Computed values

PET-OMAD-S (machine-learned potential) run on D022 Al3V, Ta_Al center (site 2 of 2), on 1 of 27 sublattice sites finished: substitution energy = 1.06 eV
SevenNet-0 (machine-learned potential) run on monoclinic PtSi2Zr2 [C2/m], Hf_Zr center, on 1 of 14 sublattice sites finished: substitution energy = 0.15 eV
LDA run on zinc-blende BeSe [F-43m], Si_Se center, on 1 of 27 sublattice sites (remark: doubtful: the moment doesn't fit the electron count, so bands are partly filled on this k-mesh) finished: net spin moment of the cell = 1.864 μB, largest spin moment on one atom = 0.342 μB
MACE-MPA-0 (machine-learned potential) run on tetragonal CsNbTe4Tl2(1 0 0) [I-42m], 12.3 Å slab finished: surface energy = 0.11 J/m²
BLYP run on Al2B2N3As [Cm] finished: density of states within about 0.2 eV of the Fermi level = 0.114 states/eV per atom
HSE06 run on ReO3 [P6/mmm], (10-10) surface, 6.2 Å film (remark: doubtful: it includes the strain energy of another functional's geometry) finished: surface energy = 0.97 J/m²
r2SCAN run on Hf2Si2Ta, thin (100)-oriented layer, thickness ≈ 14 Å, indices referred to the ordered cell, Nb substituted for the outermost Hf finished: density of states within about 0.2 eV of the Fermi level = 0.673 states/eV per atom
r2SCAN run on monoclinic ordered Cs0.5Rb0.5CdP [C2/m] finished: volume = 31.5 Å³ per atom
BEEF-vdW run on CaMnRuSi2 [I-4m2], (100) surface, 4.0 Å film finished: work function = 3.69 eV
PBEsol run on orthorhombic Al4Cu2IrNi [Cmm2], neutral V_Ni center, simulation box of 32 atoms finished: density of states within about 0.4 eV of the Fermi level = 0.294 states/eV per atom
r2SCAN+D3(BJ) run on 6R-Se2Ta [R3m], N_Se center (site 3 of 4), on 1 of 16 sublattice sites finished: density of states within about 0.4 eV of the Fermi level = 0.522 states/eV per atom
PBEsol run on Ta [Im-3m], (311) surface, 5.4 Å film finished: surface energy = 3.08 J/m²; vs measured: Ta (Im-3m): mean surface energy 2.5 J/m² (solid at melting point)
HSE06 run on Pb7STe6 [P-1], neutral Pb-on-Te antisite (site 2 of 3), 28-atom cell finished: calculated widest gap near the Fermi level = 0.246 eV, calculated gap between filled and empty levels = 0.000 eV
HSE06 run on trigonal BaO6RhSb [P312] finished: calculated widest gap near the Fermi level = 1.562 eV, calculated gap between filled and empty levels = 1.562 eV, largest spin moment on one atom = 1.054 μB
HSE06 run on anatase O2Ti [I4_1/amd], P_Ti center, on 1 of 10 sublattice sites (remark: doubtful) finished: net spin moment of the cell = 0.500 μB, largest spin moment on one atom = 0.102 μB
r2SCAN run on Sc2Te, thin (100)-oriented layer, roughly 8 Å in thickness, outermost Sc sites occupied by Hf finished: work function = 3.79 eV
HISS run on Cd4GaP7 [P1], middle pair finished: calculated widest gap near the Fermi level = 0.826 eV, calculated gap between filled and empty levels = 0.826 eV
r2SCAN+SOC run on BaPd2Au [R-3m], (11-20) surface, 11.6 Å film finished: work function = 3.57 eV
PBEsol run on rhombohedral Co5NiRh2(11-20) [R3m], 6.4 Å slab finished: magnetic moment = 1.35 μB per atom
PBEsol run on Ca6SnO8 [Fm-3m], H substituting for O (6-fold site), 1 in 16 (remark: doubtful) finished: net spin moment of the cell = 0.139 μB, largest spin moment on one atom = 0.007 μB
r2SCAN run on tetragonal CaGe2PtZn(1 0 0) [I-4m2], 8.3 Å slab finished: work function = 3.99 eV
LDA run on MoIr [P4/mmm], (110) surface, 5.8 Å film finished: density of states within about 0.2 eV of the Fermi level = 1.247 states/eV per atom
HSE06 run on monoclinic ordered Cd0.75Zn0.25S0.75Se0.25(0 1 0) [Cm], 4.1 Å slab finished: ionization energy = 6.74 eV
HSE06 run on cubic CrIrMnSi(1 1 0) [F-43m], 8.2 Å slab (remark: doubtful) finished: work function = 4.64 eV
r2SCAN run on hexagonal ordered Hf0.5Ti0.5As0.5P0.5 [P6_3mc], neutral Ti_i center, simulation box of 32 atoms finished: largest shift of a host atom = 0.201 Å
HSE06 run on rhombohedral Au2Mg4Ni [R-3m] finished: density of states within about 0.4 eV of the Fermi level = 0.297 states/eV per atom
MACE-MPA-0 (machine-learned potential) run on HfCrAl4 [Pmma] (remark: without LO-TO splitting) finished: highest zone-center phonon = 424 cm⁻¹
optB86b-vdW run on SnN2 [Pa-3], (001) surface, 12.7 Å film (remark: doubtful: it includes the strain energy of another functional's geometry) finished: surface energy = 1.69 J/m²
HSE06 run on orthorhombic Co4NiRu(0 1 0) [Amm2], 3.8 Å slab (remark: doubtful) finished: work function = 4.33 eV
r2SCAN run on cubic GeNi7 [Fm-3m], Al_Ge center, on 1 of 4 sublattice sites finished: density of states within about 0.4 eV of the Fermi level = 0.937 states/eV per atom, spin polarisation near the Fermi level = -60.60 %, largest spin moment on one atom = 0.796 μB
r2SCAN run on Ni3AgAl4 [Im-3m] finished: density of states within about 0.4 eV of the Fermi level = 0.361 states/eV per atom, energy of mixing from NiAl and AgAl in the Pm-3m structure = 61.15 meV/atom
HSE06@PBE run on cubic O2Sn(0 0 1) [Fd-3m], 6.7 Å slab finished: calculated smallest direct gap = 2.693 eV; vs measured: bulk O2Sn (rutile, P42/mnm): band gap 3.8 eV (powder, UV-vis-NIR diffuse reflectance)